Computed values

When CdIrF6 (R-3) (on the lattice of HgIrF6) is calculated with r²SCAN+D3(BJ), the net spin moment is 0.1 μB per atom.

When Y2Mn3FeSi4 (P-4m2) is calculated with DFT (r2SCAN), the net spin moment is 0.9 μB per atom.

We ran DFT (r2SCAN) on LuMn4Cu3O12 (Im-3) and found that its net spin moment is 0.8 μB per atom.

When CeSF (P63/mmc) is calculated with DFT-LDA, the net spin moment is 0.3 μB per atom.

We ran rVV10 on C14H24CoN2O15P4 (C2/c) and found that its net spin moment is 0.1 μB per atom.

When Al8Ni2PtIrCo4 (Fmm2) (constrained to the Ru4IrPtNi2Al8 lattice) is calculated with DFT (r2SCAN), the net spin moment is 0.2 μB per atom.

When Co5AlCu intermetallic (I4mm) (constrained to the Co5NiCu lattice) is calculated with hybrid DFT (HSE06), the net spin moment is 1.2 μB per atom.

We ran OFR2 on A15 Fe and found that its net spin moment is 2.5 μB per atom. Experimentally, Fe (bcc, Im-3m) has a saturation moment per atom of 2.2 μB (0 K).

We ran DFT-LDA on Na2FeH4 (sodium iron hydride) (I4/mmm) (remark: doubtful) and found that its net spin moment is 0.1 μB per atom.

We ran hybrid DFT (HSE06) on Ni2Fe2Co2Pd intermetallic (Pm) (Pm atomic arrangement with 46% mixed pairs) and found that its net spin moment is 1.7 μB per atom.

We ran TM on FeCo3Pt2Ni2 (P-4m2) (at 4 GPa) and found that its net spin moment is 1.3 μB per atom.

When Mn2NiZnC (manganese nickel zinc carbide) (P4/mmm) (parallel spin alignment) is calculated with DFT-LDA, the net spin moment is 0.8 μB per atom.

We ran AM05 on Ni2FeAl intermetallic (Fm-3m) and found that its net spin moment is 0.8 μB per atom.

When EuAg2Si2 (europium silver silicide) (I4/mmm) ((110) biaxial strain, ε = -1.6%) is calculated with DFT (r2SCAN), the net spin moment is 1.4 μB per atom.

When Fe2AlB2 (Cmmm) (+1.2% uniaxial strain along [100]) is calculated with DFT (r2SCAN), the net spin moment is 0.6 μB per atom. In the lab, unstrained Fe2AlB2 (orthorhombic Fe2AlB2 type, Cmmm) shows a saturation moment per atom of 0.5 μB (powder, SQUID magnetometry).

We ran WC on Mn4NiIn5 intermetallic (P4/mmm) and found that its net spin moment is 1.3 μB per atom.

We ran hybrid DFT (HSE06) on La2CuN3 (lanthanum copper nitride) (Immm) and found that its net spin moment is 0.1 μB per atom.

We ran DFT (PBEsol) on a 2D sheet of NpSO5 (biaxial in-plane strain ε = +1.2%) and found that its net spin moment is 0.1 μB per atom.

We ran DFT (PBEsol) on LiMnAs (lithium manganese arsenide) (P4/nmm) (under biaxial strain of +1% in the (100) plane, other dimensions fixed) and found that its net spin moment is 0.0 μB per atom.

We ran hybrid DFT (HSE06) on Mn5Sn6 intermetallic (Immm) (constrained to the Mn5Ga6 lattice) (remark: doubtful: it relaxed to a cell whose proportions differ from the given one's by over 8%) and found that its net spin moment is 1.6 μB per atom.

We ran AM05 on TiCrIrZn intermetallic (F-43m) (tetrahedral magnetic structure) and found that its net spin moment is 0.0 μB per atom.

We ran PBE+U on KVWO6 (potassium vanadium tungsten oxide) (Ima2) and found that its net spin moment is 0.0 μB per atom.

When SrAcFeO4 (strontium actinium iron oxide) (I4mm) (UUD spin structure) is calculated with hybrid DFT (HSE06), the net spin moment is 0.2 μB per atom.

We ran DFT (r2SCAN) on NbMnPd6 intermetallic (P4/mmm) and found that its net spin moment is 0.6 μB per atom.

We ran PBEsol0 on MnMg2IBr5 (Cm) (FM spin arrangement) and found that its net spin moment is 0.6 μB per atom.

We ran DFT (PBEsol) on FeRhPdMn intermetallic (I-4m2) and found that its net spin moment is 0.0 μB per atom.

When TmZnAl intermetallic (P6_3/mmc) is calculated with DFT (PBEsol), the net spin moment is 0.4 μB per atom.

When ZrFeOs2B2 (zirconium iron osmium boride) (Cmmm) (parallel spin alignment) is calculated with DFT (PBEsol), the net spin moment is 0.2 μB per atom.

When Ni3Fe intermetallic (Pmmn) is calculated with hybrid DFT (HSE06), the net spin moment is 1.4 μB per atom. Measurements on Fe0.25Ni0.75 (Pm-3m) find a saturation moment per atom of 1.22 μB (single crystal, 300 K, atomically ordered, volume magnetization).

We ran DFT (PBEsol) on MnCu3Zn4 (P4/mmm) and found that its net spin moment is 0.3 μB per atom.

We ran DFT (PBEsol) on Ni7Cd intermetallic (Fm-3m) (constrained to the Ni7Zn lattice) (remark: doubtful) and found that its net spin moment is 0.4 μB per atom.

We ran r²SCAN-L on FeBiO4 (iron bismuth oxide) (I4_1/a) and found that its net spin moment is 0.5 μB per atom.